First-principles data

1. Ba$_3$YTi$_2$O$_9$ (space group P$\bar{3}$m1): DFT (r2SCAN) compression modulus 135 GPa
2. ThPt4Ge12 (space group Im-3): DFT (r2SCAN) compression modulus 125 GPa
3. ZrCoIr2 (space group P4/mmm): DFT (r2SCAN) compression modulus 226 GPa
4. NiAgZn$_6$ (space group P4/mmm): DFT (r2SCAN) compression modulus 116 GPa
5. In4SnS8 (space group R3m): DFT (r2SCAN) compression modulus 56 GPa
6. CaNi$_3$ZnAl (space group P2/m): DFT (r2SCAN) compression modulus 113 GPa
7. Ca2NiAl4Sn2 (space group I4/mmm): DFT (r2SCAN) compression modulus 64 GPa
8. EuZn (space group Pm$\bar{3}$m): DFT (r2SCAN) compression modulus 37 GPa
9. V4SiC2 (space group Cmcm): DFT (r2SCAN) compression modulus 242 GPa
10. LaYCu2Ge2 (space group P-3m1): DFT (r2SCAN) compression modulus 90 GPa
11. Y4PtSe2S (space group P2/m): DFT (r2SCAN) compression modulus 75 GPa
12. SrIn2S4 (space group Cccm): r2SCAN+rVV10 compression modulus 39 GPa
13. CrTaO$_4$ (space group I4$_1$md): r2SCAN+U compression modulus 233 GPa [measured: CrTaO4 (alloy, P42/mnm): bulk modulus = 181 GPa]
14. CsMo$_3$Te$_3$ (space group P6$_3$/m): r2SCAN+rVV10 compression modulus 32 GPa
15. BaCa(BO$_3$)F (space group Cm): DFT (r2SCAN) compression modulus 78 GPa
16. V$_6$Zn (space group R$\bar{3}$): DFT (r2SCAN) compression modulus 139 GPa
17. Se (space group Cc): r2SCAN+rVV10 compression modulus 8 GPa [measured: Se (P3121): bulk modulus = 9.097 GPa]
18. Ho6Co2Ga (space group Immm): DFT (r2SCAN) compression modulus 58 GPa
19. Ca$_3$Ag$_4$Ge$_4$ (space group Immm): DFT (r2SCAN) compression modulus 68 GPa
20. SrPdAs (space group P6$_3$/mmc): DFT (r2SCAN) compression modulus 71 GPa
21. Sc10C3Bi4 (space group I4/mmm): DFT (r2SCAN) compression modulus 87 GPa
22. La$_4$Te$_3$S$_4$ (space group C2/m): r2SCAN+rVV10 compression modulus 49 GPa
23. CrFeNi$_6$ (space group P4/mmm): DFT (r2SCAN) compression modulus 195 GPa
24. SrLaMnO$_4$ (space group Cmcm): r2SCAN+U compression modulus 146 GPa
25. C$_{10}$H$_{16}$O$_4$ (space group P$\bar{1}$): r2SCAN+rVV10 compression modulus 16 GPa
26. ScMn$_6$AlGe$_5$ (space group P$\bar{6}$m2): DFT (r2SCAN) compression modulus 101 GPa
27. 6H-BaRuO$_3$ (space group P6$_3$/mmc): DFT (r2SCAN) compression modulus 147 GPa
28. Cu4BiP10 (space group R3m): DFT (r2SCAN) compression modulus 87 GPa
29. V$_6$InAl (space group Pm$\bar{3}$): DFT (r2SCAN) compression modulus 117 GPa
30. La$_4$Al$_3$Si (space group Pmm2): DFT (r2SCAN) compression modulus 49 GPa
31. Sc$_3$CSb (space group Pm$\bar{3}$m): DFT (r2SCAN) compression modulus 107 GPa
32. TiW$_7$ (space group P4/mmm): DFT (r2SCAN) compression modulus 291 GPa